Calculated properties

- MnGa2O4 (space group C2/m), (110) surface, 14.3 Å film: DFT (r2SCAN) (remark: not the ground state) magnetic moment 0.71 μB/atom
- Ti₅Cu (space group Cmmm): DFT (PBEsol) lowest optical phonon at the zone centre (negative if imaginary) 119.5 cm⁻¹
- MgTa2O6 (space group P42/mnm): GW (G0W0@r²SCAN) computed widest gap near the Fermi level 4.522 eV, computed gap between filled and empty levels 4.522 eV [experiment: optical gap = 4.28 eV (at an unstated temperature, from the absorption edge in transmission, on a single crystal)]
- Sn₄PtS₂Se₈ (space group P3m1), neutral Se vacancy (V(Se)) (site 7 of 8), 45-atom supercell: SCAN0 computed widest gap near the Fermi level 1.581 eV, computed gap between filled and empty levels 1.581 eV, net spin moment of the cell 0.000 μB, largest spin moment on one atom 0.000 μB
- Mn₂CoAl (space group F4̄3m), Co-site Re (Re(Co)), 1-in-8 replacement: hybrid DFT (HSE06) (remark: doubtful: the moment doesn't fit the electron count, so bands are partly filled on this k-mesh) computed gap between filled and empty levels 0.000 eV, net spin moment of the cell 62.75 μB, largest spin moment on one atom 3.777 μB
- MoTlOCl₄, O-site P (P(O)) in a sheet, 1-in-4 replacement: DFT (PBEsol) electron affinity 5.68 eV
- Mg₃Y₃CuZnAl (space group P6̄), Y-site Lu (Lu(Y)), 1-in-9 replacement: PET-MAD-S 1.6 (machine-learned potential) substitution energy 0.19 eV
- (010) YBiO₄ surface (space group C2/c), slab thickness = 16.6 Å: DFT (LDA) ionization potential 7.36 eV
- (101) Sr₅AgZn₄ surface (space group P4/mmm), slab thickness = 14.9 Å: optPBE-vdW (remark: doubtful: it includes the strain energy of another functional's geometry) surface energy 0.76 J/m2
- Ga₂Al₄As₅Sb (space group R3), Ga-site B (B(Ga)) (next to 4 As), 1-in-8 replacement: DFT (r2SCAN) substitution energy 2.00 eV
- (112̄0) LaYPS surface (space group R3m), slab thickness = 10.1 Å: MS-B86bl (remark: doubtful: the run may have ended in a false, metastable or unconverged electronic or spin state) density of states within about 0.2 eV of the Fermi level 0.375 states/eV per atom
- Ir₄Co₅, thin film exposing the (110) face, slab thickness ca. 11 Å, Miller indices {100} in the underlying cubic lattice, Rh substitution at the outermost Co positions: DFT (r2SCAN) (remark: doubtful) work function 5.27 eV
- Mg2Er (space group P63/mmc): DFT (PBEsol) magnetic moment 0.81 μB/atom
- GeSi₅ (space group P2/c): sX-LDA computed smallest direct gap 0.784 eV
- La₂IrGe₃ (space group P6/mmm), La-site Hf (Hf(La)) (next to 12 Ge), 1-in-8 replacement: rev-vdW-DF2 density of states within about 0.4 eV of the Fermi level 0.409 states/eV per atom
- Sr₃CaAl₈ (space group P3m1), Al-site Pb (Pb(Al)) (site 1 of 4), 1-in-24 replacement: DFT (r2SCAN) density of states within about 0.4 eV of the Fermi level 0.458 states/eV per atom
- CaScSe₂ (space group P4/mmm): DFT (LDA) density of states within about 0.4 eV of the Fermi level 0.463 states/eV per atom
- MgB2F8 (space group C2/m), neutral F vacancy (site 1 of 3), 33-atom cell, from the pure elements: HSE06+D3(BJ) (remark: doubtful: it includes the strain energy of another functional's geometry) formation energy 6.81 eV
- Pd2Ni2Zn3 (space group R-3m): DFT (PBEsol) volume 12.7 Å³/atom
- Pt₃PdS₈ (space group R3̄m): r²SCAN+D3(BJ) volume 19.6 Å³/atom
- NiHfAs₂, thin film exposing the (001) face, thickness ≈ 13 Å, indices referred to the ordered cell: SCAN+rVV10 work function 4.79 eV
- (110) Nb₂FePd surface (space group P4/mmm), slab thickness = 4.0 Å: HISS work function 4.45 eV
- Cd₄Zn₂Se₅Te (space group P3m1): HSE12s computed widest gap near the Fermi level 0.826 eV, computed gap between filled and empty levels 0.826 eV
- W2STe3 (space group Pm): rev-vdW-DF2 computed band gap 0.00 eV